Calculated properties

- (100) ordered TiSi0.5Ge0.5 surface [C2/m], 8.7-Å-thick slab: SCAN (remark: doubtful: it includes the strain energy of another functional's geometry) γ_surf 1.17 J m-2
- (110) orthorhombic chromium vanadate surface, 4.6-Å-thick slab: GGA-PBEsol mean distance to the closest neighbouring atom 1.806 Å, geometric slab thickness excluding atomic radii 2.070 Å, shortest interatomic contact 1.739 Å
- Ag [Fm-3m], (111) surface, 12.0 Å film: GGA-PBE calculated VBM–CBM gap 0.00 eV; vs observed: bulk Ag (Fm-3m): band gap = 0 eV (a metal, no gap)
- Fe (iron) [Fm-3m], (001) surface plane, 13.6-Å-thick slab: PET-OMat-S (machine-learned potential) γ_surf 2.59 J m-2; vs observed: Fe (bcc, Im-3m): mean surface energy = 2.1 J/m²
- Ta2GaC, (10-10) film, slab thickness of about 8 Å, indexed in the ordered cell, Ga atoms nearest the surface replaced with Li: GGA-PBE density of states within about 0.2 eV of the Fermi energy 0.530 states/eV per atom
- (110) LiNi2Sn surface [Fm-3m], 6.4-Å-thick slab: LDA density of states within about 0.2 eV of the Fermi energy 0.606 states/eV per atom
- ZnSnO3 (zinc metastannate) [C2/m], (001) surface plane, 22.6-Å-thick slab: GGA-PBEsol mean distance to the closest neighbouring atom 1.972 Å, geometric slab thickness excluding atomic radii 21.92 Å, shortest interatomic contact 1.872 Å
- Cu3VSe2S2 [Cmm2]: GGA-PBEsol calculated VBM–CBM gap 0.81 eV
- TiAgAl2 [P4/mmm]: r2SCAN+D3(BJ)-ATM lowest optical-branch frequency at the BZ center (negative for an imaginary mode) 100.8 cm-1
- ordered NaTa0.5Nb0.5O3 [R3]: GGA-PBE effective mass of electrons 2.83 m_0
- ordered Sn0.5Ge0.5O2 [Pmn2_1]: rigid-ion Morse (force field) atomic volume 10.6 Å³ per atom
- PtTe2 (platinum ditelluride) [P-3m1], point defect O_i⁰, 27 atoms per supercell: GGA-PBE density of states within about 0.4 eV of the Fermi energy 0.343 states/eV per atom
- ZrTi2N3 [P-3m1], Hf substituting for Zr, 1 in 4: PET-OMAD-S (machine-learned potential) energy of substitution -0.02 eV
- (10-10) wurtzite zinc oxide surface [P6_3mc], 11.2-Å-thick slab: PBE+D3+U (remark: doubtful: it includes the strain energy of another functional's geometry) γ_surf 1.24 J m-2
- PtS2 (platinum disulfide) [P-3m1], sheet, 3-layer slab: LDA calculated VBM–CBM gap 0.48 eV; vs observed: PtS2 (P-3m1): optical gap = 1.6 eV (nanostructure, 1 layer)
- ordered Ba0.5Sr0.5TiO3 [R3m], point defect F_O (5-fold site), site fraction 1/18: SevenNet-0 (machine-learned potential) energy of substitution -0.63 eV
- YRu2Si2 [I4/mmm], (100) surface, 8.3 Å film: GGA-PBE density of states within about 0.2 eV of the Fermi energy 0.742 states/eV per atom
- C54 TiSi2 [Fddd], (010) surface, 4.1 Å film: PET-OMAD-S (machine-learned potential) γ_surf 2.26 J m-2
- Ge [P43212]: HSE06@PBE calculated VBM–CBM gap 0.65 eV
- Ag3In [Cmmm], point defect V_Ag⁰ (site 1 of 2), In-rich chemical potentials, 32 atoms per supercell, biaxial ε∥ = +0.5% in (110): PET-OMat-S (machine-learned potential) defect formation enthalpy ΔHf 0.29 eV
- zinc-blende SnC [F-43m], (110) surface, 7.1 Å film, hydrogen-capped: HSE06@PBE calculated VBM–CBM gap 2.91 eV
- ScAlO3 (scandium aluminate) [C2/m], (100) surface plane, 12.5-Å-thick slab: GGA-PBEsol ionization potential (IP) 6.49 eV
- tellurite (tellurium dioxide), sheet, 2-layer slab: PBEsol+D3(BJ) calculated VBM–CBM gap 2.20 eV; vs observed: TeO2 (Pbca): band gap = 3.7 eV (nanostructure, 2 layers)
- BaCa2F6 [C2/m]: HSE06 calculated VBM–CBM gap 8.74 eV
- Y3ScCu4 [Im-3m]: LDA (remark: doubtful: the cell and its end members may not have kept one structure) YCu–ScCu mixing energy (Pm-3m endmembers as reference) 20.42 meV/atom
- YCo2Au2As2 [Pm]: GGA-PBEsol density of states within about 0.4 eV of the Fermi energy 0.734 states/eV per atom, spin polarization near the Fermi level -3.87 %
- CoCuGaAs [Pmn2_1], point defect Si_Ga, site fraction 1/8: GGA-PBE unit cell dimension a 3.408 Å, b lattice parameter 5.663 Å, lattice constant c 5.865 Å, mean dopant–neighbour distance over the 8 closest atoms 2.537 Å, volume change per atom -0.712 %
- ordered Ga0.4Al0.6P0.6As0.4 [Cm], point defect As_Al⁰ (next to 4 P), 30 atoms per supercell: GGA-PBE average outward displacement of the defect's nearest neighbors 0.142 Å, maximum host-atom displacement 0.167 Å
- c-silicon, point defect V_Si⁰, 54 atoms per supercell: GGA-PBE (remark: doubtful) total magnetic moment per cell 0.248 μB, maximum atom-resolved spin moment 0.016 μB
- (110) PdNiAu2 surface [P4/mmm], 6.2-Å-thick slab: GGA-PBE calculated VBM–CBM gap 0.00 eV
- AlGa2B3P6 [Cm]: r²SCAN (remark: doubtful: it includes the strain energy of another functional's geometry) heat of formation -0.24 eV/atom
- GeTiO4 [F-43m], point defect V_Ti⁰, 24 atoms per supercell: GGA-PBEsol calculated widest band gap in the vicinity of the Fermi level 3.492 eV, calculated energy gap between occupied and unoccupied states 0.000 eV